DFT results

SevenNet-l3i5 (machine-learned potential) predicts that LaSrPdAg in Amm2 has a volume of 28.8 Å³/atom.
TM gives Ag3WO3F3 in R3 a volume of 13.5 Å³/atom.
r²SCAN predicts that Ca2AgIn in Fm-3m has a volume of 26.8 Å³/atom.
PET-OMAD-S (machine-learned potential) predicts that Zn2In3GaO8 in R-3m has a volume of 12.1 Å³/atom.
MACE-MPA-0 (machine-learned potential) predicts that TiWCoCu in Pmmm (+2% axial strain in the [001] direction) has a volume of 13.5 Å³/atom.
PET-OMat-S (machine-learned potential) predicts that LaPtNi in Imma has a volume of 18.5 Å³/atom.
MACE-MPA-0 (machine-learned potential) predicts that RbKSn2Sb2 in P4mm has a volume of 38.7 Å³/atom.
GAM gives InSb-I (+1.2% axial strain in the [110] direction) a volume of 38.8 Å³/atom. Experiment gives unstrained InSb (F-43m) a volume of 33.85 Å³/atom (diffraction).